Calculated properties

Calculations on PtSO$_{4}$ in C2/c with r²SCAN yield a formation energy from the elements of -1.0 eV/atom. With r2SCAN+D4, we obtain for HfTeSe in P3m1 a formation energy from the elements of -1.3 eV/atom. Calculations on InKCl$_{2}$ in Fm$\bar{3}$m with r2SCAN+rVV10 yield a formation energy from the elements of -1.6 eV/atom. With r2SCAN+rVV10, we obtain for Pb$_{3}$CN$_{2}$S$_{2}$ in C2/m a formation energy from the elements of -0.3 eV/atom. With r2SCAN+rVV10, we obtain for In$_{4}$Au$_{4}$K in P4$_{2}$/nmc a formation energy from the elements of -0.3 eV/atom. Calculations on LaSb$_{2}$O$_{4}$Cl in P4/mmm with r²SCAN yield a formation energy from the elements of -2.1 eV/atom. With r2SCAN+rVV10, we obtain for GaYI in R$\bar{3}$m a formation energy from the elements of -1.2 eV/atom. Calculations on AlNaSiO$_{4}$ in Cc with r²SCAN yield a formation energy from the elements of -3.0 eV/atom. As measured, AlNaSiO4 (nepheline, P63) has a formation enthalpy of -2082 kJ/mol (298 K). With r²SCAN, we obtain for NbTi$_{2}$N$_{3}$ in Immm a formation energy from the elements of -1.7 eV/atom. Calculations on RbCsP$_{2}$S$_{6}$ in Imm2 with HSE06 yield a formation energy from the elements of -0.8 eV/atom. With r2SCAN+rVV10, we obtain for Pd3PbBi in P-6m2 a formation energy from the elements of -0.2 eV/atom. Calculations on IrScTe in F$\bar{4}$3m with r²SCAN yield a formation energy from the elements of -1.0 eV/atom. Calculations on Sn$_{2}$PdLi in Fm$\bar{3}$m with r²SCAN yield a formation energy from the elements of -0.3 eV/atom. Calculations on Be$_{2}$ZrAs in P4/nmm with r²SCAN yield a formation energy from the elements of -0.1 eV/atom. With PBEsol, we obtain for LaBe2Al in R3m a formation energy from the elements of -0.1 eV/atom. With optB86b-vdW, we obtain for SnO in Iba2 a formation energy from the elements of -1.4 eV/atom. When SnO (romarchite, P4/nmm) is measured, the formation enthalpy is -285.8 kJ/mol. Calculations on Bi2HgTe4 in R-3m with vdW-DF-cx yield a formation energy from the elements of -0.2 eV/atom. Calculations on InAgNa$_{2}$F$_{6}$ in R3 with HSE06 yield a formation energy from the elements of -2.5 eV/atom. Calculations on TiHfCl$_{4}$ in Pmmn with r2SCAN+rVV10 yield a formation energy from the elements of -1.9 eV/atom. Calculations on Sn$_{9}$Cu$_{8}$NiMg$_{9}$ in I$\bar{4}$m2 (treated as non-magnetic) with r²SCAN yield a formation energy from the elements of -0.2 eV/atom. With PBE, we obtain for kotulskite (PdTe) in P6$_{3}$/mmc a formation energy from the elements of -0.4 eV/atom. Experiment gives PdTe (P63/mmc) a formation enthalpy of -37.7 kJ/mol, or -0.195 eV/atom (kotulskite, 298.15 K). Calculations on In$_{2}$Na$_{4}$H in Cmmm with r²SCAN yield a formation energy from the elements of -0.2 eV/atom. With r2SCAN+rVV10, we obtain for NbLi$_{3}$S$_{4}$ in Pm$\bar{3}$m a formation energy from the elements of -1.1 eV/atom. With r²SCAN, we obtain for Ta$_{2}$LiNaN$_{4}$ in R$\bar{3}$m a formation energy from the elements of -1.2 eV/atom. With r²SCAN, we obtain for ReSiN$_{2}$ in R$\bar{3}$m a formation energy from the elements of -0.8 eV/atom. With r2SCAN+rVV10, we obtain for Ga$_{2}$K$_{2}$As$_{2}$O$_{7}$ in P$\bar{3}$1c a formation energy from the elements of -1.8 eV/atom. Calculations on Be$_{2}$SiS$_{4}$ in I$\bar{4}$2m with r²SCAN yield a formation energy from the elements of -1.0 eV/atom. Calculations on ZrLi$_{2}$F$_{6}$ in P4$_{2}$/mnm with r²SCAN yield a formation energy from the elements of -3.7 eV/atom. Calculations on CuBr-IV in P4/nmm with HSE06+D3 yield a formation energy from the elements of -0.4 eV/atom. As measured, CuBr (sphalerite, F-43m) has a formation enthalpy of -25.1 kcal/mol (298 K). With r²SCAN, we obtain for TaCaN$_{2}$ in Pmmn a formation energy from the elements of -1.4 eV/atom. Experiment gives TaCaN2 (R-3m) a formation enthalpy of -643.7 kJ/mol, or -1.668 eV/atom (powder, high-temperature oxide melt drop solution calorimetry). With r²SCAN, we obtain for BiSrRbO$_{3}$ in P6$_{3}$ a formation energy from the elements of -2.0 eV/atom. With r2SCAN+rVV10, we obtain for Tl$_{3}$RbBr$_{4}$ in Im$\bar{3}$m a formation energy from the elements of -1.2 eV/atom.